Simulation summary

| Crystal | Space group | Case | Method | Remark | Result | experimental value |
|---|---|---|---|---|---|---|
| In3Al3P2As4 | Cm | +0.8% biaxial strain in the (010) plane | GGA-PBEsol | - | CBM effective mass 0.07 m_e | - |
| Al8C3Ge3 | C2/m | - | GGA-PBEsol | - | crystal density 3.510 g/cc; average nearest-neighbour interatomic distance 2.102 Å; a 20.28 Å; b-axis length 3.267 Å; cell length c 6.849 Å; cell angle beta (conventional cell) 101.7 deg | - |
| CdZnO2 | R-3m | keeping the MgZnO2 lattice | r²SCAN | - | CBM effective mass 0.23 m_e | - |
| HgCdSeTe | R3m | - | GGA-PBE | without LO-TO splitting | highest-frequency Γ mode without LO–TO splitting 149 1/cm | - |
| LaCoCu | Pnma | - | GGA-PBE | - | volume per atom 18.4 A^3/atom | - |
| Cd5MgTe6 | C2/m | - | GGA-PBE | - | volume per atom 29.4 A^3/atom | - |
| MgSn2O5 | Cmcm | -1% uniaxial deformation along [010] | MACE-MPA-0+D3(BJ) (machine-learned potential) | - | strain energy E_s 0.775 meV/atom; uniaxial stress σ (positive in tension) -1.886 GPa | - |
| bismuth chromite | R32 | - | GGA-PBEsol | - | elastic modulus C44 50.74 GPa; highest spin moment of any atom 2.385 Bohr magnetons | BiCrO3 (C2/c): ordered moment = 2.55 μB (for Cr, by neutron diffraction) |
| SrHfTe6 | - | 2D form, ε_biax = +1% in plane | BLYP | - | density of states N(E) averaged over approximately E_F ± 0.2 eV 0.509 states/eV per atom; strain energy E_s 2.148 meV/atom; mean normal membrane stress (tension positive) 1.359 N/m | - |
| Dy3Ni6Ga2 | Im-3m | - | GGA-PBE | - | volume per atom 15.9 A^3/atom | - |
| Ga2AlPAs2 | P3m1 | biaxially strained by +1% in the (0001) plane, cell otherwise fixed | HSE06@PBE | - | theoretical band gap 1.39 eV | - |
| epsilon-FeSi-type nickel monosilicide | - | +3% uniaxial deformation along [110] | GGA-PBE | - | crystal density 6.215 g/cc; average nearest-neighbour interatomic distance 2.362 Å; smallest first-neighbour distance of silicon 2.356 Å; d_max from Si to its first coordination shell 2.474 Å; mean ε_trans -1.196 % | unstrained NiSi (Pnma): density = 5.92 g/cm³ |
| ZrPtS2Se2 | P2/m | - | LDA | - | volume per atom 20.7 A^3/atom | - |
| MgZnO2 | R-3m | -3% uniaxial deformation along [0001], cell otherwise fixed | HSE06@PBE | - | theoretical minimum direct energy gap 5.103 eV | MgZnO2 (alloy, P63mc): band gap = 4.5 eV (film) |
| MnFePdNi5 | P4/mmm | - | PW91 | - | density of states N(E) averaged over approximately E_F ± 0.2 eV 0.731 states/eV per atom; spin polarization P close to the Fermi level -37.30 %; highest spin moment of any atom 3.238 Bohr magnetons | - |
| TaTiPd2Si4 | Pm | pressurized to 5 GPa | GGA-PBE | - | a 4.750 Å; b-axis length 3.661 Å; cell length c 6.804 Å; crystal density 7.777 g/cc; average nearest-neighbour interatomic distance 2.478 Å; smallest first-neighbour distance of palladium 2.450 Å | - |
| Sc3InAl3N7 | I4mm | under +6.75% shear between [110] and [001] | GGA-PBEsol | - | strain energy E_s 25.89 meV/atom; shear stress τ 11.88 GPa | - |
| B2 YZn | Pm-3m | - | PET-OMAD-S (machine-learned potential) | - | polycrystalline shear modulus in the Voigt-Reuss-Hill approximation 30.30 GPa; Young's modulus E in the Hill approximation 77.68 GPa; elastic modulus C11 83.12 GPa; elastic modulus C12 47.38 GPa; elastic modulus C44 43.16 GPa; Poisson's ratio (Hill) 0.282 | C11 = 99.7 GPa (single crystal, single-crystal measurement), C12 = 46.5 GPa (single crystal, single-crystal measurement), C44 = 47.3 GPa (single crystal, single-crystal measurement) |
| cubic PbZrO3 | Pm-3m | started as Pm-3m | MACE-MPA-0 (machine-learned potential) | - | formation enthalpy -2.54 eV/atom | - |
| Ti2WNbRu4 | Pmmm | - | GGA-PBE | - | incompressibility 240 GPa | - |
| TiSiO4 | C2 | -1% biaxial strain in the (001) plane | GGA-PBEsol | doubtful | direction-averaged hole mass m_h (harmonic mean) 1.932 m_e | - |
| NaVO2 | R-3m | (001) in-plane biaxial strain of +3% | GGA-PBEsol | not the ground state; without LO-TO splitting | highest-frequency Γ mode without LO–TO splitting 517 1/cm | - |
| strontium acetylide-II | - | -3% uniaxial deformation along [001] | optB88-vdW | - | CBM effective mass 0.49 m_e | - |
| Zr3Si5C8 | P3m1 | - | r²SCAN | - | theoretical band gap 1.04 eV | - |